{"formula": "In4Te2SeS", "case": "two-dimensional (2D) nanosheet, uniaxial strain ε_xx = +0.75%, x ∥ shortest lattice vector", "xc": "HSE06@PBE", "remark": "doubtful", "valence band maximum below the vacuum level [eV]": 5.68}
{"formula": "B2 InTe", "xc": "PBE+D3(BJ)", "theoretical E_g [eV]": 0.00, "experiment": "InTe (I4/mcm): band gap 0.22 eV (polycrystal, optical absorption)"}
{"formula": "B1 ZnO", "xc": "PBE0@PBE", "theoretical smallest valence-to-conduction band gap at the same k-point [eV]": 4.048, "experiment": "ZnO (P63mc): band gap 3.3 eV (298 K)"}
{"formula": "CaBSnN", "sg": "P4/nmm", "xc": "DFT-PBEsol", "E_f [eV per atom]": -0.40}
{"formula": "FePt2Ni", "sg": "P4/mmm", "case": "+1% (110) biaxial strain", "xc": "DFT-PBE", "net magnetization [μ_B/atom]": 1.19}
{"formula": "MgZnO2", "sg": "P3m1", "case": "+1.5% (0001) biaxial strain", "xc": "PBE+D3", "volume per atom [Å3/atom]": 12.2}
{"formula": "VNbSiN", "sg": "R3m", "case": "pressurized to 4.5 GPa", "xc": "DFT-PBEsol", "average DOS within approximately ±0.2 eV of the Fermi level [states/eV per atom]": 0.902, "Fermi velocity averaged over the Fermi surface [10⁵ m/s]": 3.119}
{"formula": "KPd2O3", "sg": "R-3m", "xc": "RPBE", "remark": "doubtful", "directionally averaged hole effective mass (harmonic mean) [m_e]": 1.103}
{"formula": "MnZn3", "sg": "P4/mmm", "case": "-0.8% biaxial strain in the (001) plane", "xc": "DFT-PBEsol", "lattice parameter a [angstrom]": 3.767, "lattice parameter c [angstrom]": 3.634, "volumetric mass density [g cm⁻³]": 8.088, "average nearest-neighbor distance [angstrom]": 2.617, "shortest Mn–neighbor distance in the first coordination shell [angstrom]": 2.617, "first-shell Mn bond distance (max.) [angstrom]": 2.663}
{"formula": "PtSi", "sg": "P63/mmc", "xc": "DFT-PBE", "volumetric mass density [g cm⁻³]": 11.49, "average nearest-neighbor distance [angstrom]": 2.537, "lattice parameter a [angstrom]": 3.739, "lattice parameter c [angstrom]": 5.329, "shortest Pt–X distance (X any atom) [angstrom]": 2.537, "experiment": "PtSi (MnP type, Pnma): density 12.4 g/cm³"}
{"formula": "TiMoN", "sg": "Imma", "case": "+1% [010] uniaxial strain", "xc": "DFT-PBEsol", "first-shell N bond distance (max.) [angstrom]": 2.150, "mean transverse normal strain [%]": -0.299}
{"formula": "In3Sn", "sg": "Cm", "xc": "MACE-MPA-0 (machine-learned potential)", "remark": "doubtful: it relaxed to a cell whose proportions differ from the given one's by over 8%", "E_f [eV per atom]": 0.07}
{"formula": "Zn5SeTe4", "sg": "R3m", "xc": "AM05", "electron effective mass m* [m_e]": 0.10}
{"formula": "hexagonal Nb5Si3", "xc": "DFT (LDA)", "average DOS within approximately ±0.4 eV of the Fermi level [states/eV per atom]": 0.681}
{"formula": "FeCoPtNi", "sg": "Pmmm", "case": "(001) plane strained biaxially by +2%, remaining dimensions unchanged", "xc": "DFT (LDA)", "theoretical E_g [eV]": 0.00}
{"formula": "Cu2InScO4", "sg": "P-3m1", "xc": "DFT-PBEsol", "electron effective mass m* [m_e]": 0.49}
{"formula": "SiGe", "sg": "Pm", "case": "-3% [001] uniaxial strain", "xc": "DFT-PBE", "remark": "doubtful: the gap is so narrow that the bands may be crossed or inverted", "theoretical E_g [eV]": 0.12, "experiment": "Si0.5Ge0.5 (alloy, amorphous): optical gap 1.45 eV (film, hydrogenated a-Si,Ge:H, about 50 at.% Ge, glow discharge, Tauc plot)"}
{"formula": "CaCNSb", "sg": "R3m", "case": "at 0.5 GPa", "xc": "DFT-PBEsol", "volume per atom [Å3/atom]": 22.1}
{"formula": "Cs2AgSbCl6 double perovskite", "sg": "Fm-3m", "xc": "DFT-PBEsol", "electron effective mass m* [m_e]": 0.35}
{"formula": "Pd3Co3GeSi2", "sg": "P-6", "xc": "DFT-PBE", "net magnetization [μ_B/atom]": 0.21}
{"formula": "zinc-blende HgSe", "case": "pressurized to 1 GPa", "xc": "DFT-PBEsol", "remark": "without LO-TO splitting", "highest-frequency Γ mode without LO–TO splitting [cm-1]": 130, "experiment": "HgSe (F-43m) at ambient pressure: highest zone-centre phonon 133 cm⁻¹ (90 K, Raman scattering)"}
{"formula": "L10 PtPd", "sg": "P4/mmm", "case": "+0.75% biaxial strain in the (001) plane", "xc": "EAM (force field)", "remark": "without LO-TO splitting", "highest-frequency Γ mode without LO–TO splitting [cm-1]": 193}
{"formula": "Pb3ZrTi2O9", "sg": "Pmm2", "case": "+1% (010) biaxial strain", "xc": "vdW-DF-C09", "volume per atom [Å3/atom]": 13.4}
{"formula": "Mn3FeCo12", "sg": "P4/mmm", "xc": "MEAM (force field)", "volume per atom [Å3/atom]": 11.2}